{"formula": "1T-VSe2", "sg": "P-3m1", "xc": "r2SCAN+D3", "atomic volume [Å³ per atom]": 20.3}
{"formula": "parawollastonite-type CdSiO3", "xc": "RPBE", "formation energy [eV per atom]": -1.98, "experiment": "formation enthalpy = -1189 kJ/mol (monoclinic, 298 K)"}
{"formula": "CdI2-type TiCl2", "xc": "PBE+D3", "calculated bandgap [eV]": 0.00}
{"formula": "VInO4-III", "case": "geometry optimized with r2SCAN", "xc": "PBE0", "calculated E_g^dir [eV]": 5.47}
{"formula": "α-BeCl2", "sg": "Ibam", "xc": "HSE06+D3", "calculated bandgap [eV]": 7.88}
{"formula": "RbAuCl4", "sg": "C2/c", "xc": "PBE+D3", "unit cell dimension a [angstrom]": 12.321, "cell parameter along the b axis [angstrom]": 5.803, "lattice constant c [angstrom]": 9.989, "angle between the a and c axes [deg]": 101.60, "experiment": "b = 5.902 Å (crystal structure determination, on the paper's own axes)"}
{"formula": "hcp Tc", "sg": "P63/mmc", "xc": "SCAN", "polycrystalline shear modulus G [GPa]": 131, "E (polycrystalline average) [GPa]": 347, "ν (polycrystalline)": 0.326, "elastic tensor component C11 [GPa]": 529, "elastic tensor component C12 [GPa]": 261, "elastic tensor component C13 [GPa]": 204, "experiment": "shear modulus = 123 GPa (hcp, polycrystal, 298 K), Young's modulus = 322 GPa (hcp, polycrystal, 298 K), Poisson's ratio = 0.31 (hcp)"}
{"formula": "BaY2ZnO5", "sg": "Pnma", "xc": "PBEsol", "ε_inf": 4.62}
{"formula": "monoclinic Li6Rb5B11O22", "sg": "C2", "case": "geometry optimized with r2SCAN", "xc": "r2SCAN0", "calculated E_g^dir [eV]": 7.27}
{"formula": "cubic Fe5Tb3O12", "sg": "Ia-3d", "xc": "HSEsol", "polycrystalline shear modulus G [GPa]": 82.3, "E (polycrystalline average) [GPa]": 214, "ν (polycrystalline)": 0.301, "elastic tensor component C11 [GPa]": 292, "elastic tensor component C12 [GPa]": 122, "elastic tensor component C13 [GPa]": 122}
{"formula": "pseudo-hollandite Cr5TlSe8", "xc": "OFR2", "unit cell dimension a [angstrom]": 18.369, "cell parameter along the b axis [angstrom]": 3.610, "lattice constant c [angstrom]": 8.835, "angle between the a and c axes [deg]": 104.31, "experiment": "a = 18.699, b = 3.594, c = 8.942 Å (diffraction, on the paper's own axes)"}
{"formula": "NbFeSb", "sg": "F-43m", "xc": "vdW-DF-cx", "elastic tensor component C33 [GPa]": 336, "elastic tensor component C44 [GPa]": 69.1, "elastic tensor component C66 [GPa]": 69.1}
{"formula": "tetragonal V5Ge3", "sg": "I4/mcm", "xc": "r2SCAN-L", "spin contribution to the V magnetic moment [Bohr magnetons]": 0.00}
{"formula": "perovskite ScGdO3", "xc": "HSE06+D3", "remark": "of the electrons alone, at long wavelengths", "index of refraction": 2.06, "optical anisotropy Δn": 0.0494, "experiment": "ScGdO3 (Pnma): refractive index = 2.17 (film, ellipsometry at 400 nm)"}
{"formula": "B1 RbBr", "xc": "vdW-DF3-opt2", "unit cell dimension a [angstrom]": 6.834, "experiment": "a = 6.87 Å (NaCl structure)"}
{"formula": "rhombohedral BaLiB9O15", "sg": "R-3c", "xc": "rev-vdW-DF2", "atomic volume [Å³ per atom]": 11.6, "experiment": "volume = 11.37 Å³/atom (293 K, diffraction)"}
{"formula": "tetragonal Au2Zr", "sg": "I4/mmm", "xc": "LAK", "net magnetic moment μ [Bohr magnetons per atom]": 0.12}
{"formula": "cubic WNa2O4", "xc": "PBE+U", "formation energy [eV per atom]": -2.25, "experiment": "formation enthalpy = -1542 kJ/mol (298 K, Kubaschewski's thermochemical tables)"}
{"formula": "Co3S4", "sg": "Fd-3m", "xc": "r2SCAN", "cohesive energy E_coh [eV per atom]": 4.23}
{"formula": "monoclinic CuCdSe2O6", "sg": "P2_1/c", "xc": "r2SCAN+D4", "unit cell dimension a [angstrom]": 7.483, "cell parameter along the b axis [angstrom]": 10.348, "lattice constant c [angstrom]": 7.238, "angle between the a and c axes [deg]": 93.66}
{"formula": "orthorhombic CuCs2Cl4", "sg": "Pnma", "xc": "AM05", "atomic volume [Å³ per atom]": 34.3, "experiment": "volume = 32.88 Å³/atom (diffraction)"}
{"formula": "1T-PtS2", "xc": "PET-MAD (a learned potential that was trained on r2SCAN), at its own relaxed structure and not DFT's", "atomic volume [Å³ per atom]": 19.4, "experiment": "volume = 18.26 Å³/atom (diffraction)"}
{"formula": "tetragonal MnPb2O4", "sg": "P-42_1c", "xc": "vdW-DF-cx", "formation energy [eV per atom]": -1.47}
{"formula": "CeTe3", "sg": "Cmcm", "xc": "r2SCAN", "remark": "in its own antiferromagnetic order", "net magnetic moment μ [Bohr magnetons per atom]": 0.00}